DFT results

We ran HSEsol on the (100) surface of La4GeSb (P21/m) (12.2 Å film) (remark: doubtful: it includes the strain energy of another functional's geometry) and found that its surface energy is 1.1 J m⁻².
When the (010) surface of monoclinic TaLaCa2O6 (No. 12) (5.9 Å film) is calculated with r2SCAN, the calculated direct gap Eg,dir is 3.202 eV.
Experiment gives bulk Au (phase not stated) a band gap of 0 eV (a metal, no gap). We ran r2SCAN+SOC on the (311) surface of body-centered cubic Au (3.4 Å film) and found that its calculated band gap Eg is 0.0 eV.
We ran HSE06 on a (100) surface slab of SnAg4Pd (about 9 Å thick (on the ordered crystal's own axes), with Ni for the outermost Ag) and found that its work function Φ is 4.7 eV.
When neutral antisite scandium on the rhodium sublattice (Sc_Rh) (site 2 of 2) in tetragonal Rh3FeSc4 (No. 139) (32-atom cell) is calculated with optB86b-vdW (remark: doubtful: the average over energy may be far from the value at the Fermi level itself, and can even change the other way), the mean density of states in a window of roughly ±0.4 eV centred on EF is 0.515 states/eV per atom.
We ran vdW-DF-C09 on rhombohedral In3MgLa2Sr2 (No. 160) (remark: doubtful: it includes the strain energy of another functional's geometry) and found that its alloy formation enthalpy from the R-3m parent compounds La4MgIn3 and Sr4MgIn3 is 28.04 meV/atom.
When a (11-20) surface slab of Ca2N (about 7 Å thick, with Mg for the outermost Ca) is calculated with rev-vdW-DF2 (remark: doubtful: the pseudopotential, basis or grid may have caused an error), the work function Φ is 3.1 eV.
When monoclinic In4MnMgSe7S (No. 8) is calculated with PET-OMat-S (machine-learned potential), the formation enthalpy is -0.6 eV atom⁻¹.
When tetragonal Pd7W (No. 139) is calculated with EAM (force field), the Hill-averaged shear modulus GH is 38.54 GPa, the Young's modulus E in the Hill approximation is 107.7 GPa, the elastic stiffness coefficient c11 is 198.6 GPa, the elastic stiffness coefficient c12 is 156.0 GPa, the elastic stiffness coefficient c13 is 164.8 GPa and the elastic stiffness coefficient c33 is 199.3 GPa.
When a two-dimensional crystal of orthorhombic Zr2SSe3 (No. 31) (4 layers) is calculated with HSEsol (remark: doubtful), the EA is 5.1 eV.
We ran SevenNet-0 (machine-learned potential) on a neutral gallium monovacancy (V_Ga) (site 4 of 4) in monoclinic Al2Ga2N3As (No. 8) (32-atom cell, from the pure elements) and found that its ΔEf is -0.9 eV.
We ran vdW-DF-cx on substitutional cadmium on the indium site (Cd_In) in hexagonal In3Ru2Sc3 (No. 189) (1 in 9) (remark: doubtful: it includes the strain energy of another functional's geometry) and found that its substitution energy is 0.3 eV.
We ran SOGGA on the (11-20) surface of trigonal Cu3Ni4Co (No. 156) (3.7 Å film) and found that its work function Φ is 4.5 eV.
We ran LDA on a neutral platinum monovacancy (V_Pt) (site 2 of 5) in triclinic Pt5Se9Te (No. 1) (30-atom cell) and found that its mean density of states in a window of roughly ±0.4 eV centred on EF is 0.384 states/eV per atom.
When orthorhombic Sn6CuLa2 (No. 38) is calculated with PBEsol, the atomic volume is 26 Å3/atom.
We ran PET-OMat-S (machine-learned potential) on a neutral Ir-on-Ni antisite (site 1 of 3) in IrNi5 (C2/m) (36-atom cell, Ir-rich) and found that its ΔEf is 0.1 eV.
We ran LDA on the (001) surface of tetragonal AlTi (No. 141) (13.1 Å film) (remark: doubtful: it includes the strain energy of another functional's geometry) and found that its surface energy is 1.9 J m⁻².
In experiments on Ti3La4O12 (R-3), the volume is 12.33 Å³/atom (diffraction). We ran MACE-MPA-0 (machine-learned potential) on rhombohedral Ti3La4O12 (No. 148) and found that its atomic volume is 13 Å3/atom.
We ran PBEsol on the (110) surface of V4CrMn (P4/mmm) (8.1 Å film) and found that its surface energy is 3.1 J m⁻².
Experiment gives bulk RhNb (L1_0, P4/mmm) a band gap of 0 eV (a metal, no gap). We ran r2SCAN on the (010) surface of monoclinic RhNb (No. 11) (13.6 Å film) and found that its calculated band gap Eg is 0.0 eV.
We ran PBEsol on triclinic FeZnPO5 (No. 2) and found that its largest atomic spin magnetic moment is 3.514 μ_B.
We ran PBEsol on substitutional selenium on the germanium site (Se_Ge) in β-Ge3N4 (1 in 18) and found that its substitution energy is 4.9 eV.
We ran PBEsol on the (100) surface of Cd2SnSiAs4 (I-4) (14.9 Å film) and found that its surface energy is 0.7 J m⁻².
When substitutional zinc on the platinum site (Zn_Pt) in rhombohedral Al4Pt3Rh (No. 146) (1 in 12) is calculated with rev-vdW-DF2 (remark: doubtful: it includes the strain energy of another functional's geometry), the substitution energy is 1.3 eV.